Calculated properties

With DFT (PBE), we obtain for BaLaMn2Sb4 in I4mm (+1.2% biaxial strain in the (110) plane) a mean atomic volume of 28.7 Å³/atom. With DFT (PBE), we obtain for monoclinic ordered Sn0.25Si0.75 in C2/m a mean atomic volume of 23.7 Å³/atom. Calculations on tetragonal Eu-Pd-Ga compound Eu2PdGa10 in I4/mmm with PBE+U yield a net magnetic moment μ of 0.00 μ_B/atom. With DFT (PBE), we obtain for alpha-gallium phosphate in P3_121 ((0001)-plane biaxial strain: -2.4%) a unit cell dimension a of 4.890 angstrom, a c-axis lattice parameter of 11.39 angstrom, a ρ of 3.479 g/cm3, a mean nearest-neighbour distance of 1.595 angstrom, a shortest center-to-vertex distance in the P coordination polyhedron of 1.547 angstrom and a longest P–neighbour distance in the first coordination sphere of 1.547 angstrom. Measurements on unstrained GaPO4 (P3121) find a = 4.873, c = 11.032 Å (173 K, diffraction). Measurements on unstrained GaPO4 (trigonal, P3121) find a density of 3.567 g/cm³. Calculations on an ultrathin sheet of ordered Mo0.5W0.5Se2 with DFT (PBE) yield a CBM depth below vacuum of 5.02 eV. With SevenNet-0 (machine-learned potential), we obtain for rhombohedral Hf5CN4 in R-3m an elastic modulus C44 of 122.8 GPa, a Poisson's ratio (Hill) of 0.328, a polycrystalline longitudinal sound velocity of 5.493 km/s, a transverse elastic wave velocity in the polycrystal of 2.779 km/s and a Debye temperature from elastic wave velocities of 406.8 K. Calculations on rhombohedral zinc indium tin oxide ZnIn2SnO6 in R-3 with DFT (PBE) yield a ρ of 6.541 g/cm3, a mean nearest-neighbour distance of 2.114 angstrom, a unit cell dimension a of 5.503 angstrom, a c-axis lattice parameter of 14.80 angstrom and a mean distance d_avg of the 6 nearest atoms from the Sn site of 2.106 angstrom. Calculations on orthorhombic cobalt platinum silicide CoPt3Si8 in Cmmm (uniaxial [001] strain of +1.5%) with MACE-MPA-0 (machine-learned potential) yield a strain energy of 0.980 meV per atom and a stress along the uniaxial loading direction (positive for tension) of 1.368 GPa.